First-principles data

compound  symmetry  method  average volume per atom [Å³ per atom]  measured
MgHg2  I4/mmm  r2SCAN  21.7  volume = 21.60 Å³/atom (diffraction)